Within MS0, triclinic C26H26Br2N2S3 (P-1, no. 2) (remark: doubtful: it includes the strain energy of another functional's geometry) is found to have a formation energy of -0.08 eV/atom. monoclinic KH2PO3S (Cm, no. 8) (+3% biaxial strain in the (001) plane) was studied in PBEsol, where its electron band mass equals 0.45 m₀. rhombohedral intermetallic Au2Cu3 (R-3m, no. 166) was studied in PBEsol, where its formation energy equals 0.04 eV/atom. tetragonal intermetallic LaFeGa5 (P4/mmm, no. 123) was studied in PET-OMat-S (machine-learned potential) (remark: not the ground state), where its lowest Γ-point phonon frequency excluding acoustic modes (imaginary reported as negative) equals 53.21 1/cm. monoclinic strontium gallium selenide Sr2GaSe4 (P2_1/c, no. 14) was studied in r2SCAN, where its incompressibility equals 35 GPa. monoclinic lithium rhodium silicide LiRhSi2 (P2_1/m, no. 11) was studied in PBEsol+DMFT, where its max. long-lived d moment (PM state) equals 0.027 Bohr magnetons, its largest instantaneous d-electron local moment equals 1.118 Bohr magnetons and its quasi-particle mass in units of the bare band mass equals 1.030. orthorhombic strontium iron oxide SrFe2O4 (Imma, no. 74) was studied in PBEsol (remark: without LO-TO splitting), where its highest phonon wavenumber at q = 0 (without LO–TO splitting) equals 558 1/cm. Ag2LiSbSe4 (I-42m) was studied in r2SCAN, where its arithmetic mean of the Voigt and Reuss shear moduli equals 10.18 GPa, its Young's modulus (Voigt–Reuss–Hill average) equals 27.95 GPa, its elastic tensor component C11 equals 41.79 GPa, its elastic tensor component C12 equals 30.25 GPa and its elastic tensor component C13 equals 34.46 GPa. triclinic ordered In0.5Ga0.5Al5N5As (P1, no. 1) (+3% uniaxial strain along [100]) was studied in r2SCAN, where its calculated electronic band gap equals 0.00 eV. monoclinic ordered Mg0.8Zn0.2Se0.2Te0.8 (Cm, no. 8) was studied in HSE06, where its lattice parameter along the a axis equals 14.76 Å, its b equals 4.450 Å, its cell length c equals 10.90 Å, its volumetric mass density equals 3.999 g/cm³, its average nearest-neighbour interatomic distance equals 2.669 Å and its β angle of the conventional unit cell equals 119.3 °. Within MS-PBEl, Sr6TaO8 (Fm-3m) (-2% biaxial strain in the (001) plane) is found to have an electronic DOS in a window of about ±0.4 eV centered on the Fermi energy of 0.284 states/eV per atom, a strain energy E_s of 7.426 meV atom⁻¹ and a mean biaxial stress (tension positive) of -3.196 GPa. tetragonal cesium tin telluride CsSnTe2 (I4/mcm, no. 140) was studied in r2SCAN+D3(BJ), where its electronic DOS in a window of about ±0.2 eV centered on the Fermi energy equals 0.382 states/eV per atom. Y2NiZn (P4/mmm) was studied in HSE06, where its calculated electronic band gap equals 0.00 eV. rhombohedral intermetallic Fe3Ni5 (R-3m, no. 166) (+1.6% biaxial strain in the (0001) plane) was studied in PBEsol, where its net spin moment equals 1.35 μB per atom. Within GFN1-xTB (tight binding), SnGe (C2/m) (-2.4% biaxial strain in the (010) plane) is found to have a strain energy E_s of 25.67 meV atom⁻¹ and a mean biaxial stress (tension positive) of -9.257 GPa. Within r2SCAN+D3(BJ), VTiSe3Te (Cm) is found to have a volumetric mass density of 5.672 g/cm³, an average nearest-neighbour interatomic distance of 2.540 Å, a lattice parameter along the a axis of 13.98 Å, a b of 3.485 Å, a cell length c of 6.154 Å and a β angle of the conventional unit cell of 115.2 °. Within PBEsol, tetragonal Ga4NPAs2 (I-42m, no. 121) is found to have a formation energy of -0.23 eV/atom. Within PBEsol, tetragonal MgBeGe2P4 (I-4, no. 82) (on the lattice of MgBeSi2P4) is found to have an incompressibility of 96 GPa. Within LDA, rhombohedral C3H12GaN (R3m, no. 160) (at 8 GPa) is found to have a volume per atom of 6.4 Å3/atom. When C3H12GaN (R3m) at ambient pressure is measured, the volume is 9.78 Å³/atom (150 K, diffraction). tetragonal lutetium scandium rhodium telluride LuScRh2Te2 (P-4m2, no. 115) was studied in MS2, where its volume per atom equals 20.9 Å3/atom. trigonal potassium actinium iron hydride KAcFeH6 (P3m1, no. 156) was studied in r2SCAN, where its calculated electronic band gap equals 1.44 eV. Cs5LiSbAs (R3m) was studied in PET-OMat-S (machine-learned potential), where its elastic tensor component C44 equals 2.47 GPa, its Poisson's ratio (Hill) equals 0.325, its longitudinal sound speed in the polycrystalline material equals 2.038 km/s, its v_t (polycrystal) equals 1.038 km/s and its Debye temperature from elastic constants equals 97.01 K. monoclinic potassium thallium oxide KTlO (C2/m, no. 12) (+1.6% uniaxial strain along [100]) was studied in vdW-DF, where its calculated E_g^dir equals 1.575 eV. Ta6Zr6PdPt3 (R3) was studied in OFR2, where its electronic DOS in a window of about ±0.4 eV centered on the Fermi energy equals 0.712 states/eV per atom.